Simulation summary

r2SCAN+rVV10 gives Cl20 S30 Sn20 Te9 (P1) (no spin) a mean atomic volume of 28.3 Å³/atom.
r²SCAN gives ordered Ba1.5Sr0.5ScTaO6 (P42/mcm) a mean atomic volume of 13.8 Å³/atom.
r²SCAN gives O20 Sn9 Ti1 (C2/m) a mean atomic volume of 11.9 Å³/atom.
r²SCAN gives MgBeS2 (P41212) a mean atomic volume of 18.8 Å³/atom.
r²SCAN gives As2 Au3 Pt9 Sb14 Y3 Zr9 (R3) a mean atomic volume of 21.5 Å³/atom.
r2SCAN+U gives MnFe3O4 (P-1) a mean atomic volume of 10.4 Å³/atom.
HSE gives actinium phosphide (AcP) (Fm-3m) a mean atomic volume of 31.1 Å³/atom.
HSE gives BaNiO3 (P63cm) a mean atomic volume of 13.3 Å³/atom. Experimentally, BaNiO3 (P63mc) has a volume of 13.20 Å³/atom (diffraction).
r2SCAN+rVV10 predicts that NiAs-type IrSn (P63/mmc) has a mean atomic volume of 19.3 Å³/atom. Experiment gives it a volume of 19.05 Å³/atom (diffraction).
r2SCAN+U predicts that CsMnO2 (Pbca) has a mean atomic volume of 19.0 Å³/atom.
HSE predicts that Au1 K1 Te1 (P63/mmc) has a mean atomic volume of 31.9 Å³/atom. As measured, it has a volume of 30.36 Å³/atom (diffraction).
optB86b-vdW predicts that HfMo2O8 (P-3m1) has a mean atomic volume of 16.0 Å³/atom.
r²SCAN predicts that Ba1 Bi1 Mg2 Sb1 (P2/m) has a mean atomic volume of 33.4 Å³/atom.
r²SCAN gives ZnGa2O4 (P4122) a mean atomic volume of 10.2 Å³/atom.
r²SCAN predicts that Ga2 Pt2 Zn1 (P-3m1) has a mean atomic volume of 16.1 Å³/atom.
r²SCAN gives calcium-ferrite-type CaGa2O4 (no spin) a mean atomic volume of 10.3 Å³/atom. As measured, CaGa2O4 (P21/c) has a volume of 13.29 Å³/atom (diffraction).
GGA-PBEsol gives Ti2TaRe (Fm-3m) a mean atomic volume of 15.6 Å³/atom.
r²SCAN gives LiSi2N3 (Cmc21) a mean atomic volume of 9.7 Å³/atom.
r²SCAN gives Be2 Mg1 O8 V2 (P-3) a mean atomic volume of 11.1 Å³/atom.
HSE predicts that ordered ZnGeAs0.5P1.5 (C2) has a mean atomic volume of 20.7 Å³/atom.
r2SCAN+rVV10 gives ordered ZrTe0.25S2.75 (Pm) a mean atomic volume of 21.9 Å³/atom.
r²SCAN gives Ga1 Li1 O6 Ti2 (C2/m) a mean atomic volume of 10.2 Å³/atom.
r²SCAN gives Ag5 Au5 Rb2 (Pmmm) a mean atomic volume of 22.4 Å³/atom.
r²SCAN predicts that As1 K2 Li1 O4 (P21) has a mean atomic volume of 15.4 Å³/atom.
r2SCAN+rVV10 predicts that Mg1 Sb2 (P43212) has a mean atomic volume of 30.1 Å³/atom.
r²SCAN gives ordered CdGe0.5Si0.5AsP (P1) a mean atomic volume of 23.1 Å³/atom.
HSE gives Al3 Ge1 Rb1 Sb2 (Ama2) a mean atomic volume of 29.9 Å³/atom.
GGA-PBEsol gives Rh7Ag2In8 (I4/mmm) a mean atomic volume of 16.6 Å³/atom.
r²SCAN gives Hf2 N1 Zn1 (P63/mmc) a mean atomic volume of 15.5 Å³/atom.
r²SCAN gives columbite magnesium niobate a mean atomic volume of 11.3 Å³/atom. When it is measured, the volume is 11.31 Å³/atom (diffraction).
r²SCAN predicts that Ni2 O7 Y2 (Fd-3m) has a mean atomic volume of 10.7 Å³/atom.
HSEsol gives Ca3MgTa2N6 (C2/m) a mean atomic volume of 11.9 Å³/atom.